Calculated properties

At the r²SCAN level, Dy4Ra3O9 [P-62c] (no spin) shows an average volume per atom of 18.0 Å3/atom.
At the r²SCAN level, Fe2BaSe4 [I4/m] shows a theoretical density of 5.14 g/cm³ and an E_coh per atom of 4.09 eV per atom.
According to PBEsol+DMFT at 600 K with a fixed double counting, Ir5CoSc2B2 [P4/mbm] (double counting: fixed, kelvin: 600) has a share of the density of states projected onto magnetic ions at the poorer gap edge in dynamical mean-field theory (0 if there is no gap or a wide band sets it) of 0.0 %.
According to PBE0, tetragonal yttrium oxyfluoride has a formation enthalpy of -4.05 eV per atom. As measured, YOF (R-3m) has a formation enthalpy of -1235 kJ/mol, or -4.266 eV/atom (powder, 298 K, oxide melt drop solution calorimetry).
At the GGA-PBE level, Gd2CCl2 [P-3m1] shows an average volume per atom of 25.2 Å3/atom. In experiments on Gd2CCl2 (P-3m1), the volume is 23.20 Å³/atom (diffraction).
At the r²SCAN+rVV10 level, Y2CaBaTe5 [Cmcm] shows a theoretical density of 5.28 g/cm³ and an E_coh per atom of 4.69 eV per atom.
At the r²SCAN+rVV10 level, SnBa2I6 [P-3m1] shows a theoretical density of 4.49 g/cm³, an energy relative to competing phases of 97 meV/atom and an E_coh per atom of 3.32 eV per atom.
According to r²SCAN, Mg4H29B7 [Cm] has a calculated minimum direct energy gap of 6.91 eV.
According to r²SCAN, SnLu3C [Pm-3m] has a modulus of rigidity of 77.5 GPa and a Young's modulus of elasticity of 184 GPa.
According to GGA-PBE, PbPt2Gd [P6_3/mmc] has a theoretical density of 14.30 g/cm³, an energy relative to competing phases of 78 meV/atom, an E_coh per atom of 5.17 eV per atom and a D(EF) of 0.56 per eV per atom.
At the r²SCAN+rVV10 level, Cs2(OH)Br [P21/m] shows a theoretical density of 4.06 g/cm³, an energy relative to competing phases of 22 meV/atom and an E_coh per atom of 3.33 eV per atom.
At the GGA-PBE level, CrHfTaO6 [Fdd2] shows a largest atomic magnetic moment of 2.38 μB, a saturation magnetization of 0.00 T and an E(lowest non-FM order) − E(FM) of -6 meV per magnetic atom.
According to r²SCAN, CuPt-ordered In0.5Al0.5P has an average volume per atom of 23.0 Å3/atom.
According to r²SCAN+U, RhNiF7 [P-1] has a formation enthalpy of -1.79 eV per atom.
According to the Hubbard-I limit (on PBEsol, with multiplets scaled to measurement), Hg5Sm3 [Cmcm] has an unoccupied 4f state energy measured from the Fermi energy of 0.54 eV and a rare-earth valence (Hubbard-I) of 3.
At the r²SCAN level, VCdO3 [Cmcm] shows a theoretical density of 4.35 g/cm³, an energy relative to competing phases of 25 meV/atom and an E_coh per atom of 4.96 eV per atom.
At the r²SCAN+rVV10, from the elastic constants level, Mg2BaAs2 [I4/mmm] shows a polycrystalline longitudinal sound velocity of 4.26 km/s, a shear-wave speed in the polycrystal of 2.39 km/s and a θD from the elastic constants Cij of 261 K.
According to r²SCAN, ordered W0.75Mo0.25O2 [P1] has a formation enthalpy of -2.11 eV per atom.
At the r²SCAN+U level, V2NaO4 [P2_1/m] (remark: the magnetic order is undecided) shows a largest atomic magnetic moment of 1.37 μB, a saturation magnetization of 0.42 T and an E(lowest non-FM order) − E(FM) of 0.0 meV per magnetic atom.
According to r²SCAN, SnMgY [P6_3/mmc] has a net magnetization of 0.00 μ_B/atom.
According to r²SCAN, Cu3Ni3Mn4Si2 [P-6m2] has a formation enthalpy of -0.32 eV per atom.
At the r²SCAN level, NiMnLi4N2 [Pmma] shows an average volume per atom of 10.7 Å3/atom.
At the r²SCAN+U level, VAl3O6 [R-3] shows a B0 of 248 GPa.
At the r²SCAN level, YbY2O4Cl [P4/mmm] shows an average volume per atom of 16.5 Å3/atom.
At the r²SCAN level, Be3Mg2YSi3 [P-6m2] shows a theoretical density of 2.85 g/cm³, an E_coh per atom of 3.88 eV per atom and a D(EF) of 0.21 per eV per atom.
At the an optimally tuned hybrid (PBE-based, with a spin-orbit correction) level, NbRhO4 [I4_1md] shows a calculated Eg^dir − Eg (optimally tuned hybrid) of 0.02 eV.
According to r²SCAN, elpasolite Cs2NaYF6 [Fm-3m] has a net magnetization of 0.00 μ_B/atom.
According to r²SCAN, AlLiSi3O8 [P1] has a theoretical density of 2.20 g/cm³ and an E_coh per atom of 6.23 eV per atom. Measurements on AlLiSi3O8 (phase not stated) find a density of 2.41 g/cm³.
According to r²SCAN+U+rVV10, MnAsF8 [C2] has an average volume per atom of 11.9 Å3/atom.
At the r²SCAN level, Sc2Rh3Ge [P63/mmc] shows a theoretical density of 8.09 g/cm³, an energy relative to competing phases of 66 meV/atom, an E_coh per atom of 5.62 eV per atom and a D(EF) of 0.59 per eV per atom.
At the HSE level, LaTlTe2 [R-3m] shows a calculated minimum direct energy gap of 2.18 eV.
At the r²SCAN level, ZnEuF4 [I4_1/a] (remark: the magnetic order is undecided) shows a largest atomic magnetic moment of 6.72 μB, a saturation magnetization of 0.94 T, a magnitude of the spin polarisation P at the Fermi energy of 91 % and an E(lowest non-FM order) − E(FM) of 1 meV per magnetic atom.